Simulation summary

When Sc2Pd4PbGe [P4/mmm] is calculated with DFT-r2SCAN, the net magnetic moment μ is 0.00 μB per atom.

We ran DFT-HSE06 on zinc orthotellurate [#148] and found that its atomic volume is 11.3 Å³ per atom. Measurements on Zn3TeO6 (C2/c) find a volume of 11.32 Å³/atom (293 K, diffraction).

When zinc metasilicate [#62] is calculated with DFT-r2SCAN, the heat of formation is -2.26 eV per atom. In the lab, ZnSiO3 (phase not stated) shows a formation enthalpy of -306.95 kcal/mol (298 K).

When LiTaIrGa [#216] is calculated with r2SCAN+rVV10, the atomic volume is 14.2 Å³ per atom.

When Sn6Ge7Te10S3 [#146] (temperature: 300) is calculated with Boltzmann equation in r2SCAN+rVV10, the κ_l,avg (300 K, phonon BTE, r2SCAN) is 1.11 W m-1 K-1, the r2SCAN BTE phonon thermal conductivity κ_ph in the direction of poorest heat conduction at 300 K is 0.75 W m-1 K-1, the ratio of maximum to minimum directional lattice thermal conductivity at 300 K from the Boltzmann transport equation with the r2SCAN functional is 1.74 and the mean fractional phonon linewidth at T = 300 K from r²SCAN Boltzmann transport calculations is 3.40 %.

We ran r2SCAN, for the best-conducting or the mean polarisation on Na2Ga11O17 [#166] and found that its ħω at interband Im ε = 1 (best-conducting or mean polarization) is 5.60 eV and its lowest plasmon energy (best-conducting or mean polarization) is 1.38 eV.

We ran DFT-r2SCAN on the MgPt6Al (110) surface [#225] and found that its surface energy σ is 1.92 J m-2.

We ran DFT-r2SCAN on ScTi2B4C [R-3m] and found that its density is 4.29 g cm⁻³, its signed distance to the hull of all other phases (positive above) is 1 meV atom⁻¹, its cohesive energy (E_coh) is 6.72 eV per atom and its D(E_F) is 0.21 per eV per atom.

We ran r2SCAN+rVV10 on Ga4Sn [#166] and found that its density is 6.52 g cm⁻³, its signed distance to the hull of all other phases (positive above) is 127 meV atom⁻¹, its cohesive energy (E_coh) is 2.99 eV per atom and its D(E_F) is 0.38 per eV per atom.

We ran DFT-r2SCAN on CoAl5(BO3)6 [#14] and found that its bulk modulus B_0 is 229 GPa.

When CaY3O2N2 [#139] is calculated with r2SCAN, from the optical spectrum, the plasma frequency of the Drude term is 4.27 eV.

We ran DFT-r2SCAN on lead pyrotantalate [#36] and found that its density is 9.48 g cm⁻³ and its cohesive energy (E_coh) is 6.26 eV per atom.

When VBO4 [#152] is calculated with DFT-HSE06, the calculated band gap is 4.59 eV.

When lutetium oxybromide [#166] is calculated with r2SCAN+rVV10, the density is 7.65 g cm⁻³, the signed distance to the hull of all other phases (positive above) is -83 meV atom⁻¹ and the cohesive energy (E_coh) is 6.17 eV per atom.

We ran DFT-HSE06 on Na3LiPd2C8 [#6] and found that its heat of formation is 0.33 eV per atom.

We ran r2SCAN+U on CuPt3O4 [#65] and found that its atomic volume is 12.4 Å³ per atom.